Calculated properties

With r2SCAN, we obtain for Sc₂TaNbO₈ (Pnc2, orthorhombic) (-1.2% biaxial strain parallel to (001)) a lattice parameter along the a axis of 4.968 Å, a b-axis lattice constant of 4.480 Å, a length of lattice vector c of 12.32 Å, a density of 5.956 g/cm^3, an average nearest-neighbor distance of 1.958 Å and a shortest Nb–X distance (X in the first shell) of 1.889 Å. Calculations on L10 CoPt (P4/mmm, tetragonal) with PBEsol yield a lattice parameter along the a axis of 2.655 Å, a length of lattice vector c of 3.667 Å, a density of 16.32 g/cm^3, an average nearest-neighbor distance of 2.624 Å, a shortest Pt–X distance (X in the first shell) of 2.624 Å and a longest center-to-vertex distance in the Pt coordination polyhedron of 2.655 Å. As measured, it has a = 2.691, c = 3.684 Å (diffraction). As measured, CoPt (phase not stated) has a density of 15.7 g/cm³ (X-ray density).